Computed values

compound, symmetry, method, result, experiment
MnCo2CuN, P4/mmm, r2SCAN meta-GGA, μ_0M_s 1.43 T; spin polarization of the density of states at the Fermi level -56 %, -
Bi1 Ru1 Sb1, P21/c, r2SCAN meta-GGA, Bi quadrupolar coupling magnitude 583 MHz; highest Bi NQR frequency 91.7 MHz; EFG V_zz (Sb) -25.2 ×10²¹ V/m²; antimony electric field gradient (EFG) asymmetry parameter 0.39; Sb quadrupolar coupling magnitude 331 MHz; highest Sb NQR frequency 96.5 MHz, -
Au5 Ca6 P1, Cmmm, r2SCAN meta-GGA, mean Bader charge on calcium atoms 1.40 e; mean Bader charge on gold atoms -1.32 e; mean Bader charge on phosphorus atoms -1.79 e, -
Cr1 Pt14 Zr1, P4/mmm, r2SCAN meta-GGA, mean Zr Bader volume 10.9 Å3; mean Cr Bader volume 9.5 Å3; mean Pt Bader volume 16.2 Å3, -
Ag2 Fe1 Pt5, I4/mmm, r2SCAN meta-GGA, ε_2^inter(0.5 eV) 103; ε_2^inter(0.75 eV) 65; ε_2^inter(1 eV) 70; ε_2^inter(1.25 eV) 53; ε_2^inter(1.5 eV) 37; ε_2^inter(2 eV) 27, -
Rb3In3RhO8, R-3m, r2SCAN meta-GGA, μ_0M_s 0.049 T, -
Ge8 Pd1 Y4, Pmm2, r2SCAN meta-GGA, mean Y Bader volume 15.7 Å3; mean Pd Bader volume 20.2 Å3; mean Ge Bader volume 23.4 Å3, -
Cu1 Gd4 Li1 O8, Cmmm, r2SCAN meta-GGA, oxygen 2p occupation number per atom 4.9; normalized first moment of the occupied O 2p projected density of states about the VBM -2.11 eV, -
Cr1 I3 Rb1, C2/c, r²SCAN+U+rVV10, cell volume per atom 38.2 Å³ per atom, Cr1 I3 Rb1 (C2): volume = 37.65 Å³/atom (diffraction)
Al1 Mg14 Zn1, Amm2, r2SCAN meta-GGA, real part of the dielectric function at 633 nm -34; ε″(633 nm) 11, -
Ca3 Ge2 Rh2, Pbcm, r2SCAN meta-GGA, electronic density of states at the Fermi level N(E_F) 0.35 per eV per atom, -
Ca3 N5 W3, P-1, r2SCAN meta-GGA, density of states at the Fermi energy including spin-orbit interaction 0.20 per eV per atom; cohesive energy with SOC 5.55 eV atom⁻¹, -